DFT results

| formula | symmetry | system | theory | remark | result | observed |
|---|---|---|---|---|---|---|
| YZrN2 | R-3m | - | DFT-r2SCAN | - | bulk elastic modulus 216 GPa | - |
| BaLa₂Rh | R3m, #160 | - | DFT-r2SCAN | - | E_form -0.44 eV per atom | - |
| Cs₂H₆LuNa | Fm3̄m, #225 | - | DFT-r2SCAN | - | mean atomic volume 19.1 Å^3/atom | - |
| molybdenum trioxide (MoO₃) | R3c, #161 | - | DFT-HSE06 | - | calculated Eg 3.69 eV | MoO3 (orthorhombic alpha-MoO3, Pnma): band gap = 3.2 eV |
| SbSn₂Te | R3̄m, #166 | - | r2SCAN+rVV10, from the elastic constants | - | longitudinal sound velocity vl (polycrystalline average) 3.35 km/s; polycrystalline transverse sound velocity 1.58 km/s; elastic Debye temperature 167 K | - |
| yttrium zirconate (Y₂Zr₂O₇) | Ama2, #40 | - | DFT-HSE06 | without LO-TO splitting | highest Γ-point phonon frequency 804 cm-1 | - |
| IrNi₃Y₃ | R3̄, #148 | (022̄1) facet, spin-restricted | DFT-r2SCAN | - | surface energy 1.34 J/m2 | - |
| Co₄(H₂PO₃)(H₃PO₂)(H₂PO₂)₂Cl₅·3H₂O | P1, #1 | - | r2SCAN+U+rVV10 | - | calculated density 2.67 g/cc; energy above the lowest-energy combination of other phases 27 meV atom⁻¹ | - |